Benchmark for fluorite-type LuH2 (Fm-3m)

Density. Experiment gives 9.22 g/cm³ (fluorite). Calculations give 9.54 g/cm³ with r2SCAN+rVV10, 9.302 g/cm³ with PBE, 9.45 g/cm³ with r2SCAN and 9.617 g/cm³ with PBEsol.

Highest zone-center phonon (calculated without LO-TO splitting). Measurements give 1200 cm⁻¹ (powder, Raman spectroscopy). Calculations give 1231 cm⁻¹ with LDA, 1201 cm⁻¹ with AM05, 1237 cm⁻¹ with WC, 1216 cm⁻¹ with HSE06, 1185 cm⁻¹ with PET-OMat-S (machine-learned potential), 1242 cm⁻¹ with vdW-DF-cx, 1192 cm⁻¹ with PET-OMAD-S (machine-learned potential), 1206 cm⁻¹ with PBEsol, 1244 cm⁻¹ with PET-MAD-S 1.6 (machine-learned potential), 1252 cm⁻¹ with SevenNet-l3i5 (machine-learned potential), 788.6 cm⁻¹ with CHGNet 0.3.0 (machine-learned potential), 1225 cm⁻¹ with r2SCAN, 1181 cm⁻¹ with PBE and 1247 cm⁻¹ with HISS.

Formation energy. In the lab it is -49.5 kcal/mol, or -0.716 eV/atom (formation enthalpy, from dissociation pressures) and -208 kJ/mol, or -0.719 eV/atom (formation enthalpy). Calculations give -0.657 eV/atom with PBE, -0.582 eV/atom with BEEF-vdW, -0.853 eV/atom with LDA, -0.698 eV/atom with PET-OMat-S (machine-learned potential), -0.722 eV/atom with PBE0, -0.744 eV/atom with PBEsol, -0.744 eV/atom with OFR2, -0.74 eV/atom with HSE06, -0.744 eV/atom with optB88-vdW, -0.646 eV/atom with vdW-DF2, -0.714 eV/atom with optB86b-vdW, -0.8 eV/atom with HSE06+D3, -0.763 eV/atom with MS2 and -0.758 eV/atom with r2SCAN.

Volume. Experiment gives 10.62 Å³/atom (diffraction). Calculations give 10.57 Å³/atom with HSE06, 10.35 Å³/atom with optB86b-vdW, 10.13 Å³/atom with HSE06+D3, 10.5 Å³/atom with PBE, 10.37 Å³/atom with r2SCAN, 10.43 Å³/atom with PW91, 10.22 Å³/atom with r2SCAN+D3, 10.59 Å³/atom with CHGNet 0.3.0 (machine-learned potential), 10.15 Å³/atom with WC, 10.83 Å³/atom with RPBE, 10.19 Å³/atom with OFR2, 10.66 Å³/atom with BEEF-vdW, 9.925 Å³/atom with LDA and 10.16 Å³/atom with PBEsol.

Band gap. Measurements give 0 eV (a metal, no gap). Calculations give 0.00 eV with r2SCAN, 0.00 eV with PW91, 0.00 eV with r2SCAN+SOC, 0.00 eV with rMS-RPBEl, 0.00 eV with PBEsol+SOC, 0.00 eV with PBE+D3, 0.00 eV with AM05, 0.00 eV with PBEsol, 0.00 eV with TPSS, 0.00 eV with r2SCAN+D3(BJ), 0.00 eV with PBE, 0.00 eV with LDA, 0.00 eV with rev-vdW-DF2 and 0.00 eV with HSE06.